{"compound": "AsPd2Pt", "space_group": "#62", "method": "DFT (r2SCAN)", "density [g/cm³]": 12.70, "energy above competing phases [meV/atom]": 65, "cohesive energy [eV/atom]": 4.45, "states at Fermi level [per eV per atom]": 0.47}
{"compound": "Nb9Ni11Sn11", "space_group": "C2", "system": "interstitial H", "method": "DFT (r2SCAN)", "binding energy of one added H atom [eV]": -0.68, "volume that one added H atom takes up [Å³]": 2.7, "change of the cell's net moment with one H atom added [μB]": 0.00}
{"compound": "GaRuSc2", "space_group": "#225", "system": "(111)-oriented surface", "method": "DFT (r2SCAN)", "work function [eV]": 3.67}
{"compound": "CdCl3Rb", "space_group": "#62", "method": "r2SCAN+rVV10", "formation energy [eV/atom]": -1.81, "lab value": "formation enthalpy -856.3 kJ/mol (by solution calorimetry)"}
{"compound": "BiTaO4", "space_group": "Pnna", "method": "hybrid DFT (HSE06)", "calculated least direct gap [eV]": 4.49, "lab value": "BiTaO4 (P-1): band gap 2.77 eV (powder, UV-visible diffuse reflectance)"}
{"compound": "AuNNbTa", "space_group": "#63", "system": "(010)-oriented surface", "method": "DFT (r2SCAN)", "surface energy [J/m2]": 1.76}
{"compound": "NbSiV2", "space_group": "#131", "system": "(112)-oriented surface", "method": "DFT (r2SCAN)", "work function [eV]": 3.79}
{"compound": "SrCaY2Co2Ru2Si4", "space_group": "P4mm", "method": "DFT (r2SCAN)", "volume [Å³/atom]": 20.2}
{"compound": "BaLa2O2", "space_group": "I4/mmm", "system": "(001) surface", "method": "r2SCAN+rVV10", "surface energy [J/m2]": 0.46}
{"compound": "AlC3Ti2W2", "space_group": "#187", "method": "DFT (r2SCAN)", "formation energy [eV/atom]": -0.50}
{"compound": "Al2CuLi", "space_group": "#216", "method": "DFT (PBEsol)", "formation energy [eV/atom]": -0.09}
{"compound": "CoTc3", "space_group": "#25", "method": "DFT (r2SCAN)", "formation energy [eV/atom]": 0.03}
{"compound": "BaBe3O4", "space_group": "P-62c", "method": "DFT (r2SCAN)", "calculated least direct gap [eV]": 4.87}
{"compound": "Ba2O9Ta5", "space_group": "#123", "method": "DFT (r2SCAN)", "bulk modulus [GPa]": 207}
{"compound": "MgNb2O5", "space_group": "#63", "method": "DFT (r2SCAN)", "formation energy [eV/atom]": -2.75}
{"compound": "O12Pb3TiZr2", "space_group": "#13", "method": "G₀W₀@r2SCAN", "calculated band gap by G0W0 [eV]": 3.29}
{"compound": "CsFO6W2", "space_group": "#5", "method": "hybrid DFT (HSE06)", "calculated least direct gap [eV]": 4.52}
{"compound": "SiTe6Ti2", "space_group": "#162", "method": "r2SCAN+rVV10", "shear modulus [GPa]": 15, "Young's modulus [GPa]": 39}
{"compound": "Ga2GeN4Zn", "space_group": "#121", "method": "DFT (r2SCAN)", "volume [Å³/atom]": 11.3}
{"compound": "Al23S23Te13V", "space_group": "#1", "method": "DFT (r2SCAN)", "bulk modulus [GPa]": 30}
{"compound": "Zr2Si", "space_group": "I4/mcm", "method": "r2SCAN+rVV10", "formation energy [eV/atom]": -0.84, "lab value": "formation enthalpy -50 kcal/mol (CuAl2 type, 298 K)"}
{"compound": "Cd2Cl6Ru", "space_group": "#148", "method": "r2SCAN+rVV10", "net magnetic moment [μB/atom]": 0.00}
{"compound": "Lu2O5Si", "space_group": "#14", "method": "DFT (r2SCAN)", "shear modulus [GPa]": 57, "Young's modulus [GPa]": 148, "lab value": "Lu2O5Si (C2/c): shear modulus 71 GPa (polycrystal, 295 K, impulse excitation), Young's modulus 176 GPa (polycrystal, 295 K, impulse excitation)"}
{"compound": "CdGa2In4Mg4O24P4", "space_group": "#12", "method": "r2SCAN+rVV10", "volume [Å³/atom]": 11.1}